Calculated properties

When monoclinic InAlTe₂ (Cm, no. 8) is calculated with MACE-MPA-0 (machine-learned potential) (remark: without LO-TO splitting), the highest phonon wavenumber at q = 0 (without LO–TO splitting) is 326 cm^-1.
We ran DFT (PBEsol) on cubic CoPO (P2₁3, no. 198) (remark: without LO-TO splitting) and found that its highest phonon wavenumber at q = 0 (without LO–TO splitting) is 705 cm^-1.
When cubic PtCuGaIn (F-43m, no. 216) is calculated with MACE-MPA-0 (machine-learned potential) (remark: without LO-TO splitting), the highest phonon wavenumber at q = 0 (without LO–TO splitting) is 151 cm^-1.
We ran DFT (PBEsol) on tetragonal LiAgMoO₄ (I-4, no. 82) (remark: without LO-TO splitting) and found that its highest phonon wavenumber at q = 0 (without LO–TO splitting) is 864 cm^-1.
We ran PET-OMat-S (machine-learned potential) on monoclinic CoInNi₄ (Pm, no. 6) (remark: without LO-TO splitting) and found that its highest phonon wavenumber at q = 0 (without LO–TO splitting) is 290 cm^-1.
We ran DFT-LDA on rocksalt LiBr (remark: without LO-TO splitting) and found that its highest phonon wavenumber at q = 0 (without LO–TO splitting) is 198 cm^-1. When LiBr (Fm-3m) is measured, the highest zone-centre phonon is 171 cm⁻¹ (film, 295 K, far-infrared transmission minimum).
We ran r2SCAN meta-GGA on tetragonal Sc₂MnIr₂NiAl₂ (P-4m2, no. 115) (remark: doubtful; without LO-TO splitting) and found that its highest phonon wavenumber at q = 0 (without LO–TO splitting) is 335 cm^-1.
When cubic Ni₂AuSn (F-43m, no. 216) is calculated with PET-OMat-S (machine-learned potential) (remark: without LO-TO splitting), the highest phonon wavenumber at q = 0 (without LO–TO splitting) is 172 cm^-1.
When Cr3Mo5 (Im-3m) is calculated with SevenNet-l3i5 (machine-learned potential) (remark: without LO-TO splitting), the highest phonon wavenumber at q = 0 (without LO–TO splitting) is 239 cm^-1.
When monoclinic PbSnZnSe₃ (P2₁/m, no. 11) is calculated with SevenNet-0 (machine-learned potential) (remark: without LO-TO splitting), the highest phonon wavenumber at q = 0 (without LO–TO splitting) is 171 cm^-1.
We ran r2SCAN+D3(BJ) on monoclinic C₆H₈N₂ (P2₁/c, no. 14) (at 4.5 GPa) (remark: without LO-TO splitting) and found that its highest phonon wavenumber at q = 0 (without LO–TO splitting) is 3184 cm^-1.
We ran r2SCAN meta-GGA on NbAg8 (I4/mmm) (remark: without LO-TO splitting) and found that its highest phonon wavenumber at q = 0 (without LO–TO splitting) is 172 cm^-1.
When tetragonal Mg₃LiCu₂ (P4/mmm, no. 123) is calculated with PET-OMat-S (machine-learned potential) (remark: without LO-TO splitting), the highest phonon wavenumber at q = 0 (without LO–TO splitting) is 329 cm^-1.
We ran MACE-MPA-0 (machine-learned potential) on tetragonal Fe₅RhPd₂ (I4/mmm, no. 139) (remark: without LO-TO splitting) and found that its highest phonon wavenumber at q = 0 (without LO–TO splitting) is 232 cm^-1.
When rhombohedral V₉Mo₄ (R-3m, no. 166) is calculated with PET-OMat-S (machine-learned potential) (remark: without LO-TO splitting), the highest phonon wavenumber at q = 0 (without LO–TO splitting) is 402 cm^-1.
When monoclinic C₂₀H₈N₂S₄ (P2₁, no. 4) (at 3 GPa) is calculated with rVV10 (remark: without LO-TO splitting), the highest phonon wavenumber at q = 0 (without LO–TO splitting) is 3209 cm^-1.